[vdW-DF-C09] ordered Ga0.75Al0.25N [Pm], under uniaxial strain of +2.4% in the [010] direction, other dimensions fixed: orientationally averaged effective hole mass (harmonic average) = 0.619 mₑ
[SevenNet-0 (machine-learned potential)] h-MgO [P63/mmc], at 16 GPa: V/N = 10.3 Å3/atom [experiment: MgO (Fm-3m) at ambient pressure: volume 9.34 Å³/atom (diffraction)]
[rev-vdW-DF2] SnGeO4 [Pnc2], +3% biaxial strain in the (001) plane, other dimensions held: average electron effective mass = 0.13 mₑ
[PET-OMAD-S (machine-learned potential)] HfZr2N3 [C2/m], C2/m ordered phase, 44% dissimilar pairs: V/N = 11.6 Å3/atom
[GW (G₀W₀@PBE)] epsilon-FeSi, -3% uniaxial strain parallel to [111] (remark: doubtful: the gap is so narrow that the bands may be crossed or inverted): computed direct band gap = 0.131 eV [experiment: unstrained FeSi (cubic FeSi (B20), P213): smallest direct gap 0.07 eV (single crystal, 7 K, spectroscopic ellipsometry)]
[PBE+D3(BJ)] CuPt-type In0.5Ga0.5P (remark: without LO-TO splitting): highest Γ-point phonon frequency = 354 cm⁻¹ [experiment: In0.5Ga0.5P (alloy, F-43m): highest zone-centre phonon 372 cm⁻¹ (infrared transmission)]
[EAM (force field)] Fe2Pt3Ni3 [P4mm], +1% uniaxial strain along [001]: total energy per atom referenced to zero strain = 0.162 meV atom⁻¹, tension-positive uniaxial stress = 0.433 GPa
[PBE0@PBE] TaNbO5 [Cm]: computed band gap Eg = 4.71 eV
[vdW-DF-cx] TiVSi2 [Immm]: N(E) within ~0.2 eV of EF = 0.630 states/eV per atom, average band velocity magnitude at EF = 4.142 10⁵ m/s
[GGA-PBE] MgSnS2, sheet, +1% uniaxial strain along a shortest lattice vector (remark: doubtful): CBM depth below vacuum = 4.66 eV
[RPBE+D3] InGaAlP3 [Cm], at a pressure of 4 GPa (remark: doubtful): average electron effective mass = 0.36 mₑ
[GGA-PBE] CsCl-type CaPd: N(E) within ~0.2 eV of EF = 0.406 states/eV per atom, ħω_p (directional average) = 4.677 eV, direction-averaged ρλ = 16.82 10⁻¹⁶ Ω m²
[Tersoff (force field)] ordered Ge0.25Si0.75 [Pmc21], [001]–[100] shear strain: +4.5% (remark: without LO-TO splitting): highest Γ-point phonon frequency = 525 cm⁻¹ [experiment: Ge0.25Si0.75 (diamond-type random alloy, Fd-3m): highest zone-centre phonon 502 cm⁻¹ (film, 300 K, Raman scattering)]
[revPBE] Ga2AlP3 [Cmc21]: computed band gap Eg = 1.70 eV
[GGA-PBE] ordered Hf0.5Zr0.5 [Cmmm], at a pressure of 1.5 GPa: V/N = 22.3 Å3/atom
[SevenNet-0 (machine-learned potential)] MgCdZn2O4 [P3m1], P3m1 ordered phase, 10% dissimilar pairs: energy per atom referenced to the P3m1-ordered phase with 40% unlike pairs = 4.670 meV atom⁻¹
[GFN1-xTB (tight binding)] InAl3PAs3 [Cm]: V/N = 22.5 Å3/atom
[GGA-PBEsol] thenardite (Na2SO4) [Fddd], +1.5% biaxial strain in the (001) plane: total energy per atom referenced to zero strain = 1.240 meV atom⁻¹, mean in-plane normal stress in the tension-positive convention = 1.215 GPa
[MACE-MPA-0 (machine-learned potential)] K2SrC2O6 [R-3m]: V/N = 15.7 Å3/atom
[GGA-PBEsol] Ta3Zr2CrN6 [P3m1]: N(E) within ~0.4 eV of EF = 0.437 states/eV per atom, spin polarization around the Fermi energy = 11.09 %, maximum spin magnetic moment on a single atom = 2.248 Bohr magnetons
[vdW-DF-cx] NaC12 [P6/mmm]: N(E) within ~0.4 eV of EF = 0.130 states/eV per atom
[DFT-LDA] CoAu6Si [P4/mmm]: N(E) within ~0.4 eV of EF = 0.778 states/eV per atom, maximum spin magnetic moment on a single atom = 1.426 Bohr magnetons
[GGA-PBEsol] ScNbInC [P-6m2]: V/N = 16.3 Å3/atom
[revPBE] Hf3Nb3Al2C4 [P-3m1], -1.5% uniaxial strain parallel to [0001]: N(E) within ~0.4 eV of EF = 0.321 states/eV per atom
[GGA-PBEsol] ordered Sb2S1.5Se1.5, 2D form, biaxial in-plane strain ε = -1% (remark: doubtful): ionization potential (IP) = 5.40 eV
[PBE0@PBE] ordered Ge0.375Si0.625 [Cmm2]: computed band gap Eg = 1.49 eV
[rev-vdW-DF2] PdAl2 [Fm-3m]: lowest optical-branch frequency at the BZ center (negative for an imaginary mode) = 236.7 cm⁻¹
[EAM (force field)] TiNiCu2Al8 [P422]: V/N = 16.7 Å3/atom
[SevenNet-l3i5 (machine-learned potential)] rhombohedral Cr2Se3 [R-3]: V/N = 20.6 Å3/atom [experiment: volume 19.49 Å³/atom (diffraction)]
[GGA-PBEsol] InGaSb2 [P3m1], +1% uniaxial strain along [11-20] (remark: without LO-TO splitting): highest Γ-point phonon frequency = 205 cm⁻¹
[GGA-PBE] PbBi [C2/m], -0.5% uniaxial strain along [100]: V/N = 35.0 Å3/atom
[DFT-LDA] BaSrHf2O6 [Fm-3m]: compression modulus = 184 GPa